TaZrMo2P4 (Pmm2), with the lattice vectors of TaNbMo2P4; r²SCAN; dimensionless electron–phonon coupling λ_el-ph 0.247; conduction-electron mean free path at 300 K 8.980 nm
CsCuS (Cmcm); PBEsol; electron band mass 0.35 m_e
YCoSn2 (Cmcm); HSE06 (remark: without LO-TO splitting); maximum zone-center phonon frequency (no LO-TO splitting) 217 cm^-1
Li3Tl (Fm-3m), at p = 4.5 GPa; rVV10; cell volume per atom 16 Å3/atom [lab value: Li3Tl (Fm-3m) at ambient pressure: volume = 18.55 Å³/atom (diffraction)]